Simulation summary

With GW (G0W0 from r2SCAN), we obtain for the (100) surface plane of sodium lithium telluride (NaLiTe) (space group #129) (11.2 Å thick) a calculated direct band gap of 3.803 eV.

Calculations on the (101̄1) surface plane of geikielite (magnesium metatitanate) (8.3 Å thick) with HSE06 hybrid DFT yield a calculated direct band gap of 5.196 eV. In the lab, bulk MgTiO3 (geikielite, R-3) shows a band gap of 3.7 eV.

Calculations on the (100) surface of WP2 (space group Cmc21) (6.3 Å film) with HISS (remark: doubtful) yield a calculated direct band gap of 0.375 eV.

Calculations on the (010) surface plane of magnesium bismuth oxide (MgBi₂O₄) (space group #12) (5.0 Å thick) with PBEsol+D3(BJ) yield a calculated direct band gap of 1.744 eV.

Calculations on the (100) surface of Y2Se2Te (space group Immm) (8.4 Å film) with GGA-PBEsol yield a calculated direct band gap of 1.152 eV.

Calculations on Ruddlesden-Popper Ba₂O₄Zr (100) (space group #139) (10.4 Å thick) with WC yield a calculated direct band gap of 3.125 eV.

With MVS, we obtain for the (010) surface of InAl2P2As (space group Cm) (6.0 Å film) a calculated direct band gap of 1.240 eV.

With N12-SX, we obtain for potassium lithium zinc telluride (KLiZnTe₂) (space group #12) a calculated direct band gap of 2.381 eV.

With HSE06 hybrid DFT, we obtain for Al₂In₂PSb₃ (space group #8) a calculated direct band gap of 0.880 eV and a hole effective mass mh* harmonically averaged over directions of 0.168 m0.

Calculations on the (010) surface of Pb5Se3Te2 (space group Immm) (9.4 Å film) with HSE06 hybrid DFT yield a calculated direct band gap of 1.069 eV.

Calculations on a freestanding sheet of ordered In₀.₈₇₅Ga₀.₁₂₅Se (space group #8) (thickness 1 layer) with r2SCAN+D3(BJ)-ATM yield a calculated direct band gap of 2.079 eV.

With GW (G0W0 from r2SCAN), we obtain for Cd₆SSe₄Te (space group #5) a calculated direct band gap of 1.503 eV.

With DFT-LDA, we obtain for the (10-10) surface of MgPdF6 (space group R-3) (4.3 Å film) a calculated direct band gap of 0.328 eV.

With HSE06 hybrid DFT, we obtain for α-cristobalite silicon dioxide (001) (8.8 Å thick) a calculated direct band gap of 5.476 eV. In the lab, bulk SiO2 (P42/mnm) shows an optical gap of 8.75 eV (single crystal, 290 K, optical absorption threshold).

Calculations on the (100) surface plane of lithium strontium tin selenide (Li₂SrSnSe₄) (space group #121) (10.5 Å thick) with HISS+SOC yield a calculated direct band gap of 3.223 eV.

With HISS+SOC, we obtain for the (112̄0) surface plane of IrF₃ (iridium(III) fluoride) (space group #167) (7.4 Å thick) a calculated direct band gap of 3.155 eV.